Crystal  Space group  System  Method  Remark  Result  experimental value
orthorhombic MgNiO₂  #47  uniaxially strained by -4.5% along [001]  DD-RSH-CAM  -  calculated band gap 5.46 eV  -
tetragonal YNiHgSn₂  #119  -  HISS  -  density of states within about 0.2 eV of the Fermi level 0.186 states/eV per atom  -
tetragonal CaIr₂SiGe  #107  ε_biax = +1% in the (100) plane  PBEsol  -  volume 17.2 Å³ per atom  -
tetragonal In₃Sc₂Au₂Zn  #115  -  SevenNet-l3i5 (machine-learned potential)  -  energy of formation -0.42 eV per atom  -
cubic Ba₂RuAlO₆  #225  sheared by +3% between the [110] and [001] axes  PBEsol  not the ground state  density of states within about 0.2 eV of the Fermi level 0.250 states/eV per atom; spin polarisation near the Fermi level 41.44 %; largest spin moment on one atom 1.458 μB; energy relative to the unstrained cell 4.213 meV/atom; shear stress 3.720 GPa  -
trigonal SrMgAu₂Ga₂  #164  -  r²SCAN  -  resistivity times mean free path, ρλ (along c) 64.98 10⁻¹⁶ Ω m²  -
cubic perovskite SrSiO₃  -  -  MACE-MPA-0+D3(BJ) (machine-learned potential)  -  volume 9.9 Å³ per atom  SrSiO3 (C2/c): volume 14.87 Å³/atom (293 K, diffraction)
tetragonal In₄PAs₂Sb  #115  -  r²SCAN  -  density 5.389 g/cm³; mean distance to the nearest neighbour 2.649 Å; lattice constant a 4.368 Å; lattice constant c 12.31 Å; mean distance from the In site to its 4 nearest neighbours 2.673 Å  -